Calculated properties

We ran PBE+U on K2LiSb (Cmcm, no. 63) and found that its bulk modulus K is 14 GPa. We ran GGA-PBE on LaPdGa2 (Cmmm, no. 65) (-2% strain applied along the [001] axis) and found that its mean atomic volume is 22 Å^3/atom. We ran r²SCAN on GeCr2O4 (Fd-3m, no. 227) (remark: not the ground state; doubtful: it includes the strain energy of another functional's geometry) and found that its E_f is -1.9 eV atom⁻¹. We ran GGA-PBEsol on Li2TaNbO6 (R-3) (+3.6% biaxial strain in the (0001) plane, other dimensions held) and found that its calculated lowest direct band-gap energy E_dir is 2.675 eV. When delta-GaSe (P63mc) (+4.5% biaxial strain in the (0001) plane, other dimensions held) is calculated with MACE-MPA-0+D3(BJ) (machine-learned potential), the energy relative to the unstrained structure is 32.59 meV per atom and the direction-averaged in-plane stress σ_ip (positive for tension) is 4.241 GPa. We ran GGA-PBEsol on PbSiGe2 (P3m1, no. 156) (-2.4% strain applied along the [1-100] axis) and found that its calculated bandgap is 0.0 eV. We ran GGA-PBEsol on LuIn3O6 (Cm, no. 8) and found that its mean atomic volume is 13 Å^3/atom. We ran GGA-PBE on YBi2FeO6 (R3) (remark: doubtful) and found that its conduction-band effective mass is 3.92 m0. We ran GGA-PBEsol on InAlPSb (Pmm2) (-1% uniaxial strain along [001]) and found that its calculated lowest direct band-gap energy E_dir is 0.302 eV. When LiSbS3 (R3c, no. 161) is calculated with GGA-PBE, the bulk modulus K is 44 GPa. We ran PET-OMat-S (machine-learned potential) on ordered AlP0.75As0.25 (Cm, no. 8) (remark: without LO-TO splitting) and found that its highest phonon wavenumber at q = 0 (without LO–TO splitting) is 423 cm^-1. When InTe (Fm-3m) (at 2 GPa) is calculated with AM05, the calculated bandgap is 0.0 eV. Experimentally, InTe (tetragonal TlSe-type, I4/mcm) at ambient pressure has a band gap of 0.4 eV (77 K, scanning tunnelling spectroscopy). When CaC2-II is calculated with GGA-PBEsol, the lattice parameter a is 6.517 Å, the lattice parameter b is 4.076 Å, the lattice constant c is 7.294 Å, the crystallographic density D_x is 2.286 g cm⁻³, the mean nearest-neighbour distance is 1.686 Å and the lattice parameter β (conventional cell) is 106.0 degrees. Experiment gives it a = 6.6, b = 4.19, c = 7.31 Å (83 K, on the paper's own axes) and a density of 2.17 g/cm³ (II, X-ray density). When La2Co3Si2 (P2_1/c, no. 14) is calculated with GGA-PBE, the magnetic moment per atom is 0.1 μB per atom. We ran HSE06@PBE on LaOI (P4/nmm) (remark: doubtful) and found that its calculated lowest direct band-gap energy E_dir is 5.143 eV. Experiment gives LaOI (P4/nmm) an optical gap of 4.82 eV (powder, diffuse reflectance edge). When PbSnSTe (Pmm2, no. 25) (under biaxial strain of -3% in the (001) plane) is calculated with r²SCAN (remark: doubtful), the energy relative to the unstrained structure is 15.20 meV per atom. When SnSi2Ge3 (Imm2, no. 44) (under biaxial strain of +1.2% in the (001) plane) is calculated with HSE, the calculated lowest direct band-gap energy E_dir is 1.298 eV. We ran DFT-LDA on LiTaO3 (Cmcm, no. 63) (remark: doubtful: it includes the strain energy of another functional's geometry) and found that its E_f is -2.8 eV atom⁻¹. In experiments on LiTaO3 (rhombohedral, R3c), the formation enthalpy is -1416 kJ/mol (powder, 298 K, oxide melt solution calorimetry with thermochemical cycle). We ran GGA-PBEsol on PbCdSn2S4 (C2/m, no. 12) (under biaxial strain of -1.5% in the (100) plane) and found that its mean atomic volume is 23 Å^3/atom. When a two-dimensional crystal of BiSbS3 is calculated with GGA-PBEsol (remark: doubtful), the E_vac − E_CBM is 5.3 eV. When wurtzite MgTe (P63mc) (+3% uniaxial strain along [1-100]) is calculated with GGA-PBEsol, the directionally averaged hole effective mass (harmonic mean) is 0.436 m0, the energy relative to the unstrained structure is 2.992 meV per atom and the uniaxial stress (tension positive) is 0.993 GPa. We ran GGA-PBE on CaCO3 (Pnma) (+2.4% biaxial strain in the (001) plane) (remark: doubtful) and found that its directionally averaged hole effective mass (harmonic mean) is 2.951 m0. When HfFe6Ge6 (P6/mmm, no. 191) (nonmagnetic calculation) is calculated with GGA-PBE (remark: doubtful: it includes the strain energy of another functional's geometry), the ΔE relative to the FM-initialized calculation is 166.6 meV per Fe atom. When marcasite-type RuSb2 is calculated with PET-OMat-S (machine-learned potential) (remark: without LO-TO splitting), the highest phonon wavenumber at q = 0 (without LO–TO splitting) is 235 cm^-1.